Computed values

GaYScN<sub>3</sub> (P3m1); PBE; hole effective mass (harmonic mean over directions) 0.636 m_e
inverse perovskite BaLiF<sub>3</sub>, uniaxial ε_[001] = +3%, ε<sub>⊥</sub> = 0; LDA; calculated bandgap 6.43 eV [measured: unstrained BaLiF3 (Pm-3m): optical gap 10.08 eV (single crystal, VUV absorption edge)]
Na<sub>2</sub>O (Fm-3m); LDA; mean atomic volume 13.3 Å3/atom [measured: volume 14.25 Å³/atom (diffraction)]
α-quartz SiO2 (P3121); PBE; calculated smallest direct gap 6.486 eV [measured: SiO2 (P42/mnm): optical gap 8.75 eV (single crystal, 290 K, optical absorption threshold)]
antifluorite Li<sub>2</sub>S; revPBE (remark: without LO-TO splitting); highest phonon wavenumber at q = 0 (without LO–TO splitting) 388 1/cm [measured: highest zone-centre phonon 373 cm⁻¹ (powder, Raman spectroscopy)]
BiKS<sub>2</sub> (R-3m), same cell size and shape as TlBiS<sub>2</sub>; r2SCAN; calculated smallest direct gap 2.118 eV [measured: unstrained BiKS2 (alloy, Fm-3m): band gap 1.23 eV (diffuse reflectance)]
AlCuPt<sub>2</sub> (I-4m2); PBEsol (remark: without LO-TO splitting); highest phonon wavenumber at q = 0 (without LO–TO splitting) 238 1/cm
zinc-blende CdS (F-43m), 2 GPa; r2SCAN; CBM effective mass 0.15 m_e [measured: CdS (P63mc) at ambient pressure: electron mass 0.2 m_e (0 K)]
rock-salt BaO, 6 GPa; LDA (remark: without LO-TO splitting); highest phonon wavenumber at q = 0 (without LO–TO splitting) 139 1/cm [measured: BaO (Fm-3m) at ambient pressure: highest zone-centre phonon 146 cm⁻¹ (infrared TO mode)]
TiO (P63/mmc); PBEsol; mean atomic volume 9.4 Å3/atom [measured: TiO (Fm-3m): volume 9.89 Å³/atom (diffraction)]
GaCaC (P4/nmm); SevenNet-l3i5 (machine-learned potential); mean atomic volume 18.1 Å3/atom
Al<sub>2</sub>CuAu (P3m1); PBEsol; min. optical phonon freq. at Γ (imag. as negative) 72.72 1/cm
ZnSiN2 (P3m1); PET-OMAD-S+D3(BJ) (machine-learned potential); elastic stiffness c44 71.07 GPa; Poisson's ratio from the Hill-averaged bulk and shear moduli 0.287; isotropic aggregate V<sub>P</sub> 8.033 km s⁻¹; v<sub>t</sub> (polycrystal) 4.387 km s⁻¹; Debye temperature from elastic wave velocities 670.5 K
NbTa<sub>3</sub>C<sub>4</sub> (I4/mmm); PET-OMAD-S (machine-learned potential); G<sub>VRH</sub> 149.0 GPa; polycrystalline Young's modulus (Hill) 383.2 GPa; elastic stiffness c11 632.2 GPa; elastic stiffness c12 133.0 GPa; elastic stiffness c13 131.2 GPa; elastic stiffness c33 631.8 GPa
alpha-CsCl; PET-OMAD-S (machine-learned potential); G<sub>VRH</sub> 10.53 GPa; polycrystalline Young's modulus (Hill) 26.44 GPa; elastic stiffness c11 36.80 GPa; elastic stiffness c12 8.63 GPa; elastic stiffness c44 8.65 GPa; Poisson's ratio from the Hill-averaged bulk and shear moduli 0.256 [measured: shear modulus 10 GPa (cubic, 293 K, polycrystal average from single-crystal data), Young's modulus 25 GPa, C11 36.44 GPa (single crystal, 298 K), C12 9.2 GPa (single crystal, 293 K, ultrasonic), C44 8.04 GPa (CsCl type, single crystal, 298 K), Poisson's ratio 0.266 (298 K, adiabatic, Hill average of single-crystal elastic constants, ultrasonic)]
K (Fm-3m); r2SCAN; D(E) averaged from about 0.2 eV below to about 0.2 eV above E<sub>F</sub> 0.730 states/eV per atom; average Fermi velocity 8.622 10⁵ m/s; G<sub>VRH</sub> 1.16 GPa; polycrystalline Young's modulus (Hill) 3.13 GPa; elastic stiffness c11 3.82 GPa; elastic stiffness c12 3.24 GPa [measured: K (bcc, Im-3m): Young's modulus 3.53 GPa (90 K); K (phase not stated): shear modulus 1.3 GPa (90 K, low reliability)]
W<sub>2</sub>Ta (I4/mmm); r²SCAN+rVV10; mean atomic volume 16.3 Å3/atom
CuIrNb<sub>2</sub> (Pmm2); RPBE; D(E) averaged from about 0.2 eV below to about 0.2 eV above E<sub>F</sub> 0.835 states/eV per atom; average Fermi velocity 3.306 10⁵ m/s
γ-MoC, 5 GPa; r2SCAN; basal-plane ρλ 15.95 10⁻¹⁶ Ω m²; product of resistivity and electron mean free path along the c direction 19.83 10⁻¹⁶ Ω m²
Ni<sub>2</sub>LaP<sub>2</sub> (I4/mmm); WC; D(E) averaged from about 0.2 eV below to about 0.2 eV above E<sub>F</sub> 0.365 states/eV per atom
AgCuAl2 (P3m1); PET-MAD-S 1.6 (machine-learned potential); mean atomic volume 15.1 Å3/atom
rock-salt SrTe, +1.6% isotropic strain within the (001) plane; PET-OMat-S (machine-learned potential); mean atomic volume 39.1 Å3/atom
RuMoWTa (F-43m); r2SCAN; D(E) averaged from about 0.2 eV below to about 0.2 eV above E<sub>F</sub> 0.693 states/eV per atom; average Fermi velocity 4.179 10⁵ m/s; G<sub>VRH</sub> 124.6 GPa; polycrystalline Young's modulus (Hill) 326.0 GPa; elastic stiffness c11 464.9 GPa; elastic stiffness c12 192.7 GPa
hexagonal La<sub>2</sub>O<sub>2</sub>S (P-3m1), +2.4% isotropic strain within the (0001) plane; PBEsol; hole effective mass (harmonic mean over directions) 1.901 m_e; strain-induced change in total energy 12.17 meV/atom; average of the two in-plane principal stresses (tension taken as positive) 4.071 GPa